compound  space group  case  functional  remark  result  experiment
PdPtSi  P-62m  on the lattice of PdNiSi  DFT-PBE  -  density of states within about 0.2 eV of the Fermi level 0.154 states/eV per atom  -
beta-cobalt  -  -  DFT-PBE  -  net moment 1.71 μB/atom  saturation moment per atom 1.7 μB (fcc, bulk phase value)
MgHgIn4S8  F-43m  +3% biaxial strain in the (110) plane  GLLB-SC  -  calculated band gap 1.50 eV  -
GaIn3Se4  Cm  +3.6% uniaxial strain along [010], other dimensions held  PET-OMat-S+D3(BJ) (machine-learned potential)  -  energy relative to the unstrained cell 7.353 meV/atom; uniaxial stress, positive in tension 2.254 GPa  -
Ca4P2O  I4/mmm  -  r²SCAN+rVV10  -  bulk modulus 68 GPa  -
Pd2Ge  P6_3/mmc  -  SevenNet-0 (machine-learned potential)  -  volume 15.3 Å³/atom  -
Sn2GeTe3  P-3m1  -  DFT-PBE  -  lattice constant a 4.429 Å; lattice constant c 10.87 Å; density 6.229 g/cm³; mean distance to the nearest neighbour 3.111 Å  -
fcc palladium  -  -  DFT-PBEsol  -  bulk modulus 205 GPa  bulk modulus 189 GPa (fcc, 293 K, adiabatic)
Mg2Zn2S2SeTe  P1  -3% biaxial strain in the (001) plane  DFT-PBE  -  hole mass (harmonic mean over directions) 0.458 m_e; energy relative to the unstrained cell 11.12 meV/atom; mean in-plane stress, positive in tension -2.257 GPa  -
Pd6Ge2Si  P-6  -  DFT (LDA)  -  calculated band gap 0.00 eV  -
Al2EuSi2  P-3m1  on the lattice of CaAl2Si2  DFT-PBEsol  -  net moment 1.37 μB/atom  unstrained Al2EuSi2 (P-3m1): saturation moment per atom 1.4 μB (single crystal, in a saturating field, 2 K, SQUID magnetisation)
siderite (ferrous carbonate)  R-3c  -  optB88-vdW  not the ground state  net moment 0.00 μB/atom  -
Nb2PbCaO6  Amm2  -3% uniaxial strain along [100]  SevenNet-l3i5 (machine-learned potential)  -  energy relative to the unstrained cell 9.955 meV/atom; uniaxial stress, positive in tension -7.810 GPa  -
Mo2ZrHfN4  P-6m2  -1% biaxial strain in the (0001) plane  DFT-PBE  -  lattice constant a 2.935 Å; lattice constant c 23.54 Å; density 9.794 g/cm³; mean distance to the nearest neighbour 2.201 Å; shortest distance from Hf to its first shell of neighbours 2.313 Å; longest distance from Hf to its first shell of neighbours 2.313 Å  -
Sc2InAlO6  R3  +1% biaxial strain in the (0001) plane  DFT-PBE  -  calculated band gap 3.26 eV  -
Pb2CrReO6  Fm-3m  -  DFT-PBEsol  doubtful  energy of formation -1.50 eV/atom  -
γ-zirconium monohydride  P4_2/mmc  at 6 GPa  DFT-r2SCAN  -  calculated band gap 0.00 eV  -
Fe2SbTe  P-6m2  -  PET-OMat-S (machine-learned potential)  -  lowest optical phonon at the zone centre (negative if imaginary) 103.5 cm⁻¹  -
Hf2CaBaO6  P4/mmm  on the lattice of BaPbHf2O6  DFT-PBE  -  lowest optical phonon at the zone centre (negative if imaginary) -128.6 cm⁻¹  -
CoRuB  Fmmm  -  revPBE  -  net moment 0.51 μB/atom  -
NiCo7Fe8  P4/mmm  -  MEAM (force field)  -  elastic constant C44 152.7 GPa; Poisson's ratio (Hill average) 0.338; longitudinal speed of sound in a polycrystal 6.176 km/s; transverse speed of sound in a polycrystal 3.057 km/s; elastic Debye temperature 450.6 K  -
Te (tellurium)  C2/m  at 2 GPa  PBEsol+SOC  -  density of states within about 0.4 eV of the Fermi level 0.545 states/eV per atom  -
Zn4RbAs3  P4/mmm  +1.6% uniaxial strain along [110]  DFT-HSE06  -  calculated band gap 0.63 eV  unstrained Zn4RbAs3 (P4/mmm): band gap 0.58 eV (polycrystal, Arrhenius fit of intrinsic resistivity above 595 K)
W2Co2CuAl3  Pmmm  -0.75% biaxial strain in the (100) plane  vdW-DF-cx  -  density of states within about 0.2 eV of the Fermi level 0.756 states/eV per atom  -
GaInSeTe  R3m  +1.5% biaxial strain in the (0001) plane  PBE+D3(BJ)  without LO-TO splitting  top optical phonon 239 cm-1  -
NiPdPt2Co2  C2/m  at 6 GPa  DFT (LDA)  -  net moment 0.88 μB/atom  -
W2CdZnO6  R32  -  RPBE  -  density of states within about 0.2 eV of the Fermi level 0.397 states/eV per atom  -
MoCoLiO4  P4_122  -  DFT-r2SCAN  -  net moment 0.29 μB/atom  -
cubic perovskite BTO  -  +2% biaxial strain in the (001) plane, other dimensions held  WC  -  energy relative to the unstrained cell 12.78 meV/atom; mean in-plane stress, positive in tension 7.692 GPa  -
Ca2STe  P-6m2  -  DFT (LDA)  -  lowest optical phonon at the zone centre (negative if imaginary) 75.45 cm⁻¹; mean electronic relative permittivity 4.759  -
ZnSn2CdO4  P4mm  -  r²SCAN+rVV10  -  energy of formation -1.26 eV/atom  -
Al2SeS  P-6m2  -  SevenNet-0+D3(BJ) (machine-learned potential)  -  shear modulus (Hill average) 13.24 GPa; Young's modulus (Hill average) 32.66 GPa; elastic constant C11 67.42 GPa; elastic constant C12 22.34 GPa; elastic constant C13 -1.57 GPa; elastic constant C33 32.38 GPa  -